Calculated properties

Compound & Space group & Case & Method & Result & experiment \\
\hline
tetragonal Co4Pt3 & I4/mmm & - & r2SCAN & electronic density of states near the Fermi level (within about 0.2 eV) 0.858 states/eV per atom; degree of spin polarisation around E_F -64.44 %; maximum local spin moment 2.086 Bohr magnetons & - \\
InGa4AlAs6 & Pmm2 & on the lattice of InGa4AlP6 & HSE06 & calculated band gap 1.83 eV & - \\
tetragonal O & P42/mnm & pressurized to 1.5 GPa & SevenNet-0+D3(BJ) (machine-learned potential) & cell volume per atom 16.9 Å³/atom & - \\
rhombohedral La4Ti3O12 & R-3 & - & HSE06 & calculated lowest direct band-gap energy E_dir 4.534 eV & band gap = 3.95 eV (powder, diffuse reflectance onset) \\
cubic TlPdF3 & Pm-3m & - & MACE-MPA-0 (machine-learned potential) & VRH shear modulus G 19.85 GPa; Young's modulus E in the Hill approximation 54.02 GPa; elastic modulus C11 108.6 GPa; elastic modulus C12 42.42 GPa; elastic modulus C44 13.93 GPa; Poisson's ratio (Hill) 0.360 & - \\
orthorhombic GeSiO4 & C2221 & biaxially strained by +0.5% in the (010) plane & PBEsol & cell volume per atom 14.8 Å³/atom & - \\
HP1-SiS2 & P21/c & +3.6% shear strain between [010] and [100] & HSE06+D3 & electron effective mass m* 0.64 m_e & - \\
tetragonal MgTaRu2 & P4/mmm & - & PBEsol+DMFT & max. long-lived d moment (PM state) 0.079 Bohr magnetons; max. instantaneous d moment 1.418 Bohr magnetons; quasiparticle mass enhancement factor m*/m_b 1.096 & - \\